Simulation summary

crystal, space group, case, experimental value, method, remark, result
PtRu4, "I4/mmm, no. 139", -, -, WC, -, volume per atom 13.9 Å^3/atom
CsH2SbO4, P21, -2.25% biaxial strain in the (001) plane, -, PBE+D3, -, electron effective mass m* 0.63 mₑ
ordered Mg0.4Zn0.6O, "Cm, no. 8", "uniaxially strained by +1.5% along [100], zero transverse strain", -, LDA, doubtful, hole effective mass mh* harmonically averaged over directions 0.730 mₑ
ordered W0.25Mo0.75N, "C2/m, no. 12", "(100) biaxial strain, ε = +2.4%", -, r2SCAN, -, D(E) averaged from about 0.2 eV below to about 0.2 eV above EF 0.396 states/eV per atom; average in-plane stress (tensile positive) 14.19 GPa
ordered PbTe0.5S0.5, "R-3m, no. 166", uniaxially strained by -1% along [11-20], -, PBEsol, -, volume per atom 29.1 Å^3/atom
Ga3Pd2La, "P6/mmm, no. 191", "(10-10) biaxial strain, ε = +2.4%", -, PBE, -, D(E) averaged from about 0.2 eV below to about 0.2 eV above EF 0.407 states/eV per atom; E_strain 11.63 meV per atom; average in-plane stress (tensile positive) 3.974 GPa
LuLaSe3, "P2_1/m, no. 11", -, -, PBE, -, hole effective mass mh* harmonically averaged over directions 0.651 mₑ
FeZn3C4, Immm, at 12 GPa, -, PBE, -, volume per atom 9.5 Å^3/atom
TiSi2O6, C2, "+1.5% biaxial strain in the (001) plane, other dimensions held", -, PET-MAD-S 1.6 (machine-learned potential), without LO-TO splitting, maximum zone-center phonon frequency (no LO-TO splitting) 1066 1/cm
AgKBr2, "P-3m1, no. 164", "(0001) biaxial strain, ε = +1.5%", -, PBEsol, without LO-TO splitting, maximum zone-center phonon frequency (no LO-TO splitting) 146 1/cm
NbVSr2O6, "P4/mmm, no. 123", "(001) biaxial strain, ε = -0.75%", -, PBE, -, net magnetic moment μ 0.18 μB/atom
Hf2ScKO6, "Pmm2, no. 25", keeping the KScTi2O6 lattice, -, LAK, doubtful, hole effective mass mh* harmonically averaged over directions 2.187 mₑ
erbium, "P6_3/mmc, no. 194", -, "ordered moment = 9 μB (hcp, for Er, neutron diffraction)", PBEsol, -, D(E) averaged from about 0.2 eV below to about 0.2 eV above EF 8.040 states/eV per atom; average band velocity magnitude at EF 0.529 10⁵ m/s; spin polarisation of the electronic states near the Fermi level -87.49 %; maximum atom-resolved spin moment 2.360 μB
In3PAs2, Imm2, -, -, PBEsol, -, formation energy from the elements -0.19 eV per atom
6H-SiC, P63mc, +0.5% biaxial strain in the (0001) plane, "unstrained SiC (6-layer polytype, P63mc): volume = 10.36 Å³/atom (diffraction)", Tersoff (force field), -, volume per atom 9.9 Å^3/atom
Ag11CuSn4, Amm2, -, -, PET-OMat-S (machine-learned potential), -, bulk elastic modulus 73 GPa
BiNbBaNaO6, "F-43m, no. 216", 16 GPa, -, r2SCAN, -, D(E) averaged from about 0.2 eV below to about 0.2 eV above EF 0.154 states/eV per atom
InGaSe2, -, sheet, -, WC, -, calculated VBM–CBM gap 1.43 eV
Ni4Co2PtMn, "Pmm2, no. 25", keeping the MnFeCo2Ni4 lattice, -, PBEsol, -, D(E) averaged from about 0.2 eV below to about 0.2 eV above EF 1.519 states/eV per atom; spin polarisation of the electronic states near the Fermi level -1.54 %; maximum atom-resolved spin moment 2.146 μB
BaSrHf2O6, P4/mmm, +2.4% uniaxial strain along [001], -, PBE0@PBE, -, calculated Eg^dir 6.337 eV
Cr2NaKSe4, "C2/m, no. 12", ferromagnetic order, -, HSEsol, -, maximum atom-resolved spin moment 3.164 μB
NiMnSrF7, "C2, no. 5", -, -, PBE+U, -, "cell parameter a 10.58 Å; b 9.605 Å; unit-cell edge length c 5.667 Å; ∠(a, c) of the conventional cell 115.9 °"
perovskite lutetium chromite, -, "biaxially strained by +3% in the (001) plane, cell otherwise fixed", -, PBEsol, not the ground state, net magnetic moment μ 0.60 μB/atom
Cu5CoSn2, Pmm2, at 5 GPa, -, PBE, -, volume per atom 13.7 Å^3/atom